Computed values

- matlockite-type BaFI: r2SCAN melting point 1001 K
- rock salt RbI [Fm-3m, #225], at 1 GPa: r2SCAN melting point 960.0 K; vs experiment: RbI (Fm-3m) at ambient pressure: melting point 920 K (evaluated literature value)
- rock-salt BaS [Fm-3m]: PBEsol melting point 2174 K; vs experiment: melting point 2500 K (CRC Handbook value)
- rock salt NaCl [Fm-3m, #225]: r2SCAN melting point 1054 K; vs experiment: melting point 1074 K (CRC Handbook value)
- villiaumite (NaF), at 6 GPa: r2SCAN melting point 1789 K; vs experiment: NaF (Fm-3m) at ambient pressure: melting point 1265 K
- rock salt CaS: r2SCAN melting point 2698 K; vs experiment: melting point 2400 °C
- antifluorite K<sub>2</sub>Te: r2SCAN melting point 926.4 K; vs experiment: melting point 1193 K (differential thermal analysis)
- Tl<sub>3</sub>AsSe<sub>3</sub> [R3m, #160]: r2SCAN melting point 593.1 K; vs experiment: melting point 583 K (hexagonal, single crystal)
- rock salt CaO, at 4 GPa: r2SCAN melting point 3415 K; vs experiment: CaO (Fm-3m) at ambient pressure: melting point 3183 K
- rock salt NaBr [Fm-3m, #225]: r2SCAN melting point 978.6 K; vs experiment: melting point 741 °C
- CsCl-type CsI, at 8 GPa: r2SCAN melting point 2513 K; vs experiment: CsI (Pm-3m): melting point 894 K (single crystal, undoped)
- RbAu [Pm-3m, #221]: r2SCAN melting point 655.1 K, Poisson's ratio (Hill average) 0.260, longitudinal speed of sound in a polycrystal 2.035 km/s, transverse speed of sound in a polycrystal 1.160 km/s, elastic Debye temperature 117.9 K; vs experiment: melting point 771 K
- NaCl-type CaSe: r2SCAN melting point 2514 K; vs experiment: melting point 1400 °C
- B2 IrAl [Pm-3m]: r2SCAN melting point 2597 K; vs experiment: melting point 2393 K (phase-diagram study by thermal analysis)
- rock-salt BaTe [Fm-3m]: r2SCAN melting point 2121 K; vs experiment: melting point 1510 °C
- wurtzite ZnSe: r2SCAN melting point 1657 K; vs experiment: melting point 1793 K (handbook value)
- chalcopyrite AgGaS<sub>2</sub> [I-42d, #122]: r2SCAN melting point 1272 K; vs experiment: melting point 1238 K
- antifluorite Li<sub>2</sub>O: r2SCAN melting point 1583 K; vs experiment: melting point 1438 °C, or 1711 K
- rock salt RbCl: r2SCAN melting point 896.3 K; vs experiment: melting point 715 °C
- stannite-type Cu<sub>2</sub>ZnSnS<sub>4</sub>: PBEsol melting point 976.2 K; vs experiment: Cu2ZnSnS4 (I-4): melting point 980 °C (incongruent, DTA)
- rock salt LiF, at 5 GPa: r2SCAN melting point 1596 K; vs experiment: LiF (Fm-3m) at ambient pressure: melting point 1121 K (CRC Handbook value)